compound  space group  case  observed  functional  remark  result
PtCo₃Sn₂Si₂  Pm, no. 6  -  -  PET-OMat-S (machine-learned potential)  -  bulk modulus 134 GPa
Li2MnSiO4  Fmm2  +1% biaxial strain in the (100) plane  -  GGA-PBEsol  -  magnetic moment 0.00 μB/atom
Pb2SSe  -  sheet, +4% uniaxial strain along a shortest lattice vector, other dimensions held  -  vdW-DF-cx  doubtful  valence band maximum below the vacuum level 4.59 eV
awaruite (Ni₃Fe)  -  -  -  r²SCAN  doubtful  average band velocity magnitude at E_F 3.956 10⁵ m/s
Ga₂Al₃NP₄  Cm, no. 8  (100)-plane biaxial strain: -1.5%  -  GGA-PBEsol  -  hole conductivity effective mass (directional harmonic mean) 0.400 m0; E_strain 5.058 meV atom⁻¹; average in-plane stress (tensile positive) -3.026 GPa
Fe₂CoPtB₄  Pm, no. 6  -  -  PET-OMat-S (machine-learned potential)  without LO-TO splitting  highest optical phonon frequency at Γ 689 cm^-1
Sb3O7F  Cmmm  -1% biaxial strain in the (010) plane  -  GGA-PBEsol  -  density of states N(E) averaged over approximately E_F ± 0.4 eV 0.077 states/eV per atom
ZnNiO₂  R3̄m, no. 166  -  -  LDA (VWN)  doubtful: the gap is so narrow that the bands may be crossed or inverted  computed bandgap energy 0.11 eV
TlTi₅S₈  C2/m, no. 12  -  -  r²SCAN  -  average volume per atom 18.8 Å³/atom
Ta₃Nb₄N₇  I4/mmm, no. 139  (001)-plane biaxial strain: -2%  -  MACE-MPA-0 (machine-learned potential)  -  average volume per atom 10.9 Å³/atom
Pb2InNbO6  Amm2  -  -  SevenNet-0 (machine-learned potential)  -  ΔE_f -1.78 eV/atom
InAlO₃  R3c, no. 161  +4.5% (112̄0) biaxial strain, out-of-plane dimension fixed  -  PBE+D3  -  computed E_g (direct) 1.913 eV
ZrSi₄C₅  P3m1, no. 156  -  -  GFN1-xTB (tight binding)  -  average volume per atom 12.4 Å³/atom
Ge₃C  Pmn2₁, no. 31  in the Si₃C lattice  -  GGA-PBE  -  computed bandgap energy 0.00 eV
molybdic anhydride  -  nanosheet, +1.2% in-plane biaxial strain  -  GGA-PBE  -  electron affinity χ 6.69 eV
HfSnS₂Se₂  -  nanosheet  -  GGA-PBE  -  ΔE_f -0.88 eV/atom
arsenous iodide  R3̄, no. 148  4 GPa  AsI3 (R-3) at ambient pressure: highest zone-centre phonon = 216 cm⁻¹ (solid-state vibrational spectra)  r2SCAN+D3(BJ)  without LO-TO splitting  highest optical phonon frequency at Γ 214 cm^-1
Na₃Hg  Fm3̄m, no. 225  -  Na3Hg (α, Na3As type, P63/mmc): density = 3.56 g/cm³ (307 K, X-ray density from lattice parameters)  GGA-PBEsol  -  lattice parameter along the a axis 7.586 angstrom; theoretical density 4.101 g/cc; mean nearest-neighbour distance 3.285 angstrom
TaZrSe₄  P2/m, no. 10  -  -  r2SCAN+D3(BJ)  -  theoretical density 6.912 g/cc; mean nearest-neighbour distance 2.615 angstrom; lattice parameter along the a axis 6.209 angstrom; b-axis lattice constant 3.615 angstrom; unit-cell edge length c 6.295 angstrom; conventional-cell β 90.17 °
Be₁₂Ti  I4/mmm, no. 139  -  density = 2.288 g/cm³ (X-ray density)  GGA-PBEsol  -  theoretical density 2.324 g/cc; mean nearest-neighbour distance 2.162 angstrom
CoNiCuAl₃  Cmcm, no. 63  9 GPa  -  r²SCAN  -  average volume per atom 11.6 Å³/atom
TiNb2Mo3N6  P3m1  +4.5% shear strain between [11-20] and [1-100]  -  PET-OMat-S (machine-learned potential)  -  E_strain 9.709 meV atom⁻¹; τ 6.755 GPa
CoMn3Te4  P-3m1  -  -  GGA-PBE  not the ground state  theoretical density 7.160 g/cc; mean nearest-neighbour distance 2.749 angstrom; lattice parameter along the a axis 4.177 angstrom; unit-cell edge length c 11.27 angstrom; average distance from the Co site to its 8 nearest neighbors 2.707 angstrom
ordered In₀.₅Al₀.₅Sb  Pmc2₁, no. 26  -  -  GGA-PBEsol  -  theoretical density 5.048 g/cc; mean nearest-neighbour distance 2.700 angstrom; lattice parameter along the a axis 4.466 angstrom; b-axis lattice constant 7.724 angstrom; unit-cell edge length c 7.349 angstrom; average distance from the Sb site to its 4 nearest neighbors 2.742 angstrom